DFT results

Crystal & Space group & System & Functional & Remark & Result & observed \\
\hline
tetragonal ZrIn & P4/nmm & - & MACE-MPA-0 (machine-learned potential) & - & volume 23.2 Å³ per atom & - \\
Ti2AlB & P63/mmc & - & MACE-MPA-0 (machine-learned potential) & - & softest optical mode frequency at q = 0 (negative if unstable) 85.34 cm^-1 & - \\
cubic Zr$_3$TiN$_4$ & Pm$\bar{3}$m & - & DFT-r2SCAN & - & volume 11.5 Å³ per atom & - \\
tetragonal CsBr$_2$F & P4/mmm & biaxially strained by +2% in the (001) plane & DFT-PBEsol & - & theoretical E$_{gap}$ 1.75 eV & - \\
trigonal SbCuS$_2$ & P3m1 & - & DFT-PBEsol & - & volume 20.0 Å³ per atom & SbCuS2 (Pnma): volume = 20.69 Å³/atom (diffraction) \\
cubic boron arsenide & F$\bar{4}$3m & P = 12 GPa & DFT-PBEsol & - & a-axis length 4.665 Å; density ρ 5.608 g/cc; average nearest-neighbor distance 2.020 Å; minimum distance from As to its nearest neighbors 2.020 Å; distance from As to its farthest first-shell neighbor 2.020 Å; dilatation ΔV/V -7.064 % & BAs (zincblende, F-43m) at ambient pressure: a = 4.783 Å (single crystal), density = 5.22 g/cm³ (300 K) \\
2H-tin disulfide & - & - & PBE0@PBE & - & theoretical E$_{gap}$ 2.73 eV & band gap = 2.2 eV (2H, indirect) \\
tetragonal B$_2$NP & P$\bar{4}$m2 & - & DFT (LDA) & without LO-TO splitting & highest-frequency Γ mode without LO–TO splitting 938 cm^-1 & - \\
CsCl-type cobalt aluminide & - & - & WC & - & N(E) within ~0.2 eV of E$_F$ 0.403 states/eV per atom; Fermi-surface average of v$_F$ 2.934 10⁵ m/s & - \\
tetragonal YCo$_2$Si$_2$ & I4/mmm & - & DFT (LDA) & - & N(E) within ~0.2 eV of E$_F$ 0.558 states/eV per atom & - \\
trigonal HfMoCN & P3m1 & - & DFT-PBEsol & - & volume 11.0 Å³ per atom & - \\
zinc-blende AlAs & F-43m & -3% uniaxial strain along [111] & DFT (LDA) & - & hole effective mass m$_h$* harmonically averaged over directions 0.247 m_e; ΔE vs. the undeformed cell 8.468 meV atom⁻¹; uniaxial stress σ (positive in tension) -4.027 GPa & - \\
fluorite-type cobalt disilicide & Fm$\bar{3}$m & - & DFT-r2SCAN & - & λ$_{ep}$ 0.386; 300 K electron mean free path 11.10 nm & - \\
LaCo2B2 & I4/mmm & +1% uniaxial strain along [001] & PBEsol+SOC & - & N(E) within ~0.2 eV of E$_F$ 0.436 states/eV per atom & - \\
tetragonal boron arsenate & I$\bar{4}$ & constrained to the BPO$_4$ lattice & DFT-r2SCAN & - & theoretical min. direct gap 5.612 eV & - \\
fluorite CdF2 & Fm-3m & on the lattice of HgF2 & r2SCAN+rVV10 & - & Poisson's ratio from the Hill-averaged bulk and shear moduli 0.346; polycrystalline longitudinal sound velocity 4.322 km s⁻¹; aggregate shear-wave velocity V$_S$ 2.099 km s⁻¹; elastic Debye temperature θ$_D$ 290.2 K & unstrained CdF2 (fluorite, Fm-3m): Poisson's ratio = 0.358 (295 K, Hill average of single-crystal constants, ultrasonic pulse), longitudinal speed of sound = 4.829 km/s (295 K, Hill average of single-crystal constants, ultrasonic pulse), transverse speed of sound = 2.26 km/s (295 K, Hill average of single-crystal constants, ultrasonic pulse), Debye temperature = 322.7 K (295 K, from elastic constants, Hill average of single-crystal constants, ultrasonic pulse) \\